DFT results

DFT-r2SCAN run on Hf5Zr3N8 (space group P2/m), under biaxial strain of -2.25% in the (001) plane, other dimensions fixed finished: mean density of states in a window of roughly ±0.4 eV centred on EF = 0.265 states/eV per atom, strain energy per atom = 25.72 meV per atom, half-trace of the in-plane stress tensor (compression negative) = -16.12 GPa
DFT-HSE06 run on Sr4TeSe3 (space group Imma) finished: D_calc = 4.560 g/cm^3, mean nearest-neighbour (NN) spacing = 3.131 angstrom, cell length a = 6.392 angstrom, b = 6.395 angstrom, c = 25.48 angstrom
MACE-MPA-0 (machine-learned potential) run on Ag2NiCu2Al5 (space group Cm) finished: lowest q = 0 optical phonon frequency ν_opt (minus sign if imaginary) = 70.56 1/cm
DFT-HSE06 run on Be2AlGaSi2N6 (space group P1) finished: calculated band gap Eg = 6.14 eV
MACE-MPA-0 (machine-learned potential) run on Y5La3Sb8 (space group R-3m) (remark: without LO-TO splitting) finished: highest optical phonon frequency at Γ = 164 1/cm
DFT-PBEsol run on CsHgAlCl6 (space group P312) finished: ΔEf = -1.39 eV per atom
DFT-PBEsol run on Cd2GeSe4 (space group Aem2) finished: mean density of states in a window of roughly ±0.4 eV centred on EF = 0.096 states/eV per atom
DFT (LDA) run on Hf2ZrMoO8 (space group P-42m) finished: calculated band gap Eg = 0.53 eV
PBEsol+D3 run on C5H6N2S5 (space group P-1) finished: effective mass of electrons = 1.34 m_0
DFT (LDA) run on Cu3BiTe4 (space group I-42m) finished: mean density of states in a window of roughly ±0.2 eV centred on EF = 0.578 states/eV per atom
DFT-PBEsol run on Sr5Ag (space group P4/mmm), (100) in-plane biaxial strain of -1% finished: mean density of states in a window of roughly ±0.2 eV centred on EF = 0.902 states/eV per atom, strain energy per atom = 1.125 meV per atom, half-trace of the in-plane stress tensor (compression negative) = -0.430 GPa
DFT (LDA) run on TiNb3S8 (space group P-3m1), (0001) in-plane biaxial strain of -3% finished: mean density of states in a window of roughly ±0.4 eV centred on EF = 0.456 states/eV per atom
MS0 run on ZnSnSSe (space group P63mc) finished: threshold energy for strong absorption (10 per micrometer) = 2.171 eV, power reflection coefficient at 589 nm = 29.38 %, refractive index at 589 nm = 3.320, extinction coefficient κ (λ = 589 nm) = 0.376, refractive index at 193 nm = 1.803, extinction coefficient κ (λ = 193 nm) = 1.806
SCAN+rVV10 run on FeSn2 (space group Fddd) finished: net spin moment = 0.78 μ_B/atom
rev-vdW-DF2 run on Fe3Pt (space group P2/m) finished: net spin moment = 2.11 μ_B/atom [experiment: Fe0.75Pt0.25 (Pm-3m): saturation moment per atom 2.15 μB]
DFT-PBEsol run on CaZn7O12 (space group Im-3), on the lattice of CaMn7O12 finished: power reflection coefficient at 589 nm = 65.06 %, refractive index at 589 nm = 0.937, extinction coefficient κ (λ = 589 nm) = 2.641, refractive index at 193 nm = 1.751, extinction coefficient κ (λ = 193 nm) = 0.363
r²SCAN-L run on SrMgSn2Se4 (space group Cmmm), (100) in-plane biaxial strain of +1.5% finished: power reflection coefficient at 589 nm = 49.62 %, refractive index at 589 nm = 3.921, extinction coefficient κ (λ = 589 nm) = 2.629, refractive index at 193 nm = 1.523, extinction coefficient κ (λ = 193 nm) = 1.738
LDA+SOC run on Fe2Si (space group P-3m1), -0.8% strain applied along the [0001] axis finished: mean density of states in a window of roughly ±0.2 eV centred on EF = 0.687 states/eV per atom, largest single-site spin moment (m_max) = 2.381 μB, maximum absolute m_orb over all atomic sites = 0.048 μB
DFT-r2SCAN run on Sn2SeTe, two-dimensional (2D) nanosheet, biaxial in-plane strain ε = -1.2% finished: ionisation energy = 4.01 eV
LAK run on K2NiF4-type Sr2SnO4 (space group I4/mmm) finished: effective mass of electrons = 0.36 m_0
PET-OMAD-S (machine-learned potential) run on AlTa4W5 (space group P4/mmm) (remark: without LO-TO splitting) finished: highest optical phonon frequency at Γ = 340 1/cm
SevenNet-l3i5 (machine-learned potential) run on AgAl3 (space group P63/mmc) finished: average volume per atom = 18.1 A^3/atom
MS-B86bl run on Au2Cu3NiIn2 (space group Amm2) finished: mean density of states in a window of roughly ±0.2 eV centred on EF = 0.367 states/eV per atom
SG4 run on WSn2 (space group Fddd), on the lattice of CrSn2 finished: mean density of states in a window of roughly ±0.4 eV centred on EF = 0.405 states/eV per atom